DFT-PBEsol gives As₂BGa₄Sb₃ (Imm2, #44) a mean atomic volume of 24 Å³/atom.
HSEsol predicts that Al₃F₄InS₄ (P3m1, #156) has a theoretical Eg (direct) of 4.647 eV and a hole effective mass mh* harmonically averaged over directions of 2.180 m₀.
WC gives Mg₃Se₈V₂ (R3̄m, #166) a theoretical energy band gap of 0.2 eV.
DFT (LDA) predicts that AlIn₈ (I4/mmm, #139) has an enthalpy of formation of 0.0 eV atom⁻¹.
DFT-PBEsol predicts that Mn₂Pd₉Zr (P4/mmm, #123) (uniaxial strain ∥ [100]: -1.2%) has a mean atomic volume of 15 Å³/atom.
DFT (r2SCAN) gives Ag₂CuIn₂Pd (P3m1, #156) a ρ of 9.860 g/cm3, a mean nearest-neighbour (NN) spacing of 2.774 Å, an a of 4.587 Å, a c-axis lattice parameter of 5.687 Å and an average distance from the Pd site to its 14 nearest neighbors of 2.998 Å.
DFT-PBEsol gives Al₂As₃B (Imm2, #44) (remark: doubtful) a ⟨ε∞⟩ of 10.83 and a n∞ (orientational average) of 3.292.
MS-B86bl predicts that Al₃Co₄Si (R3, #146) (under +5.4% shear between [11̄00] and [0001]) has a theoretical energy band gap of 0.0 eV.
DFT (r2SCAN) gives Cu₂MgS₄Si (Pmn2₁, #31) (-0.75% equibiaxial strain in (100)) a mean atomic volume of 18 Å³/atom. Experimentally, unstrained Cu2MgS4Si (Pmn21) has a volume of 18.83 Å³/atom (293 K, diffraction).
DFT (r2SCAN) predicts that LaAu2ZnSn (P4/nmm) has an enthalpy of formation of -0.7 eV atom⁻¹.
DFT (r2SCAN) predicts that Al₂LaNi₂ (P4/nmm, #129) has an enthalpy of formation of -0.5 eV atom⁻¹.
r2SCAN+rVV10 predicts that AsB₂InN₂ (Fmm2, #42) has a theoretical Eg (direct) of 0.839 eV.
DFT (r2SCAN) gives AsPSnZn (I2₁2₁2₁, #24) (uniaxial strain ∥ [100]: +2.4%) a conduction-band effective mass of 0.05 m₀.
DFT-PBEsol gives Ag₂GeHgSe₂Te₂ (P1, #1) an a of 7.382 Å, a b lattice parameter of 7.434 Å, a c-axis lattice parameter of 8.848 Å, a ρ of 6.484 g/cm3 and a mean nearest-neighbour (NN) spacing of 2.545 Å.
HSE06+D3 predicts that C₄H₆O₂ (P2₁/c, #14) (pressurized to 3 GPa) has an a of 7.695 Å, a b lattice parameter of 9.745 Å, a c-axis lattice parameter of 9.503 Å, a ρ of 1.611 g/cm3, a mean nearest-neighbour (NN) spacing of 1.128 Å and a minimum first-shell coordination distance d_min of C of 1.082 Å. When C4H6O2 (P21/c) is measured, a = 3.806, b = 10.484, c = 11.629 Å (single crystal, 123 K, single-crystal X-ray diffraction, on the paper's own axes).
DFT (LDA) gives CoNi₃Se₄ (P4̄3m, #215) a speed of sound (longitudinal, polycrystalline) of 3.487 km s⁻¹, a S-wave velocity of the polycrystalline material of 1.822 km s⁻¹ and a θD^el of 236.4 K.